Simulation summary

In5GaN6 (P3m1) | MACE-MPA-0+D3(BJ) (machine-learned potential) | bulk modulus K: 125 GPa
Pb2ZnSSe2 (Cm) | MACE-MPA-0 (machine-learned potential) | modulus of rigidity (Hill average): 6.60 GPa | E_Hill: 16.67 GPa | Voigt-Reuss-Hill Poisson ratio ν_VRH: 0.263 | longitudinal sound velocity v_l (polycrystalline): 1.794 km s⁻¹ | transverse elastic wave velocity in the polycrystal: 1.017 km s⁻¹ | elastic-constant Debye temperature T_D: 109.5 K
InBSBr4 (F-43m) | PET-MAD-S 1.6 (machine-learned potential) | E_form: -0.07 eV per atom
K2CaC2O6 (R-3m), +1.5% (0001) biaxial strain | mBJ (remark: doubtful) | electron effective mass: 1.28 mₑ
Lu2In3Zn3 (Pmm2) | GGA-PBE (remark: doubtful) | D(E) averaged from about 0.2 eV below to about 0.2 eV above E_F: 0.413 states/eV per atom
potassium cobalt bismuth oxide KCo4BiO7 (Cmc21) | r²SCAN | net magnetic moment μ: 0.00 Bohr magnetons per atom
magnesium silver chromium fluoride MgAg2CrF7 (Imma) | PBE+U | maximum site-projected spin moment: 2.920 μ_B
δ′-NbN | GGA-PBEsol (remark: without LO-TO splitting) | highest Γ-point phonon frequency: 664 1/cm
SnReSe4 (P2/m), at 1.5 GPa | r²SCAN+rVV10 | theoretical band gap: 0.00 eV
magnesium cadmium mercury telluride Mg2CdHgTe4 (Cm) | GGA-PBEsol | volume per atom: 33.9 Å^3/atom
ScNbSi2 (Pmn21) | PET-MAD-S 1.6 (machine-learned potential) | min. optical phonon freq. at Γ (imag. as negative): 147.2 1/cm
HfZrS3O (Amm2) | DFT-LDA (remark: doubtful: it includes the strain energy of another functional's geometry) | E_form: -2.09 eV per atom
indium gallium phosphide In5GaP6 (Pm), uniaxially strained by -4.5% along [010], zero transverse strain | HSE06@PBE | theoretical band gap: 1.52 eV
intermetallic In5GaBi6 (P-4m2) | GGA-PBE (remark: doubtful) | D(E) averaged from about 0.4 eV below to about 0.4 eV above E_F: 0.279 states/eV per atom
LaPb2NbO6 (Amm2) | HSE06@PBE | theoretical band gap: 3.95 eV
intermetallic Zn2PbBi (Pm) | PET-OMat-S (machine-learned potential) (remark: doubtful) | volume per atom: 24.5 Å^3/atom
B2 VRu (Pm-3m), +2% (001) biaxial strain | GGA-PBE | volume per atom: 13.7 Å^3/atom; vs lab value: unstrained VRu (Pm-3m): volume 13.37 Å³/atom (diffraction)
GeSiC2 (R3m) | BLYP | volume per atom: 11.8 Å^3/atom
intermetallic MnFe2 (P-3m1), ε_biax = -4.5% in the (0001) plane, all other strains zero | DFT-LDA | theoretical band gap: 0.00 eV
iridium platinum silicide IrPt3Si4 (Pm) | SevenNet-l3i5 (machine-learned potential) | E_form: -0.68 eV per atom
tungsten molybdenum vanadium telluride WMo2VTe8 (Pmm2) | r²SCAN+rVV10 (remark: doubtful) | D(E) averaged from about 0.4 eV below to about 0.4 eV above E_F: 0.292 states/eV per atom
rutile GeO2 (P42/mnm), uniaxial strain ε = -1.6% along [100] | GLLB-SC | electron effective mass: 0.26 mₑ
WPI, two-dimensional crystal | GGA-PBE (remark: without LO-TO splitting) | highest Γ-point phonon frequency: 310 1/cm
lanthanum cobalt silicide LaCo2Si (R-3m), fixed LaPt2Si cell | GGA-PBEsol | D(E) averaged from about 0.2 eV below to about 0.2 eV above E_F: 1.259 states/eV per atom | mean Fermi speed: 1.980 10⁵ m/s | spin polarization ratio near the Fermi energy: -26.98 % | maximum site-projected spin moment: 0.260 μ_B